First-principles data

Sr7PbO8 (Fm-3m)
functional: r2SCAN+rVV10
shear modulus: 58 GPa
Young's modulus: 146 GPa

Ca6ZrO8 (Fmmm)
functional: r2SCAN
shear modulus: 73 GPa
Young's modulus: 181 GPa

rutile HfO2
functional: r2SCAN
shear modulus: 109 GPa
Young's modulus: 281 GPa
experimental value: HfO2 (P21/c): shear modulus = 109.2 GPa (powder, sonic resonance at room temperature); HfO2 (phase not stated): Young's modulus = 220 GPa

W12FeAl (Cmmm)
functional: r2SCAN
shear modulus: 132 GPa
Young's modulus: 343 GPa

Tl4SiCS6 (P-1)
functional: r2SCAN+rVV10
shear modulus: 7 GPa
Young's modulus: 19 GPa

Na2Ho3Ir4Sn4Si6 (P4/mbm)
functional: PBEsol
shear modulus: 32 GPa
Young's modulus: 87 GPa

LuY3S6 (P2_1/m)
functional: r2SCAN+rVV10
shear modulus: 44 GPa
Young's modulus: 112 GPa

Ca3Si4B12 (Cmmm)
functional: r2SCAN
shear modulus: 71 GPa
Young's modulus: 176 GPa

IrOsSbTeSeS (Pc)
functional: r2SCAN+rVV10
shear modulus: 102 GPa
Young's modulus: 251 GPa

TlRhO2(OH)2 (Pm)
functional: r2SCAN+rVV10
shear modulus: 34 GPa
Young's modulus: 91 GPa

Hf3TiGe7TcF32 (P1)
functional: r2SCAN+rVV10
shear modulus: 14 GPa
Young's modulus: 36 GPa

KNi2Al2Ge2SbO12 (P-1)
functional: r2SCAN+U
shear modulus: 36 GPa
Young's modulus: 91 GPa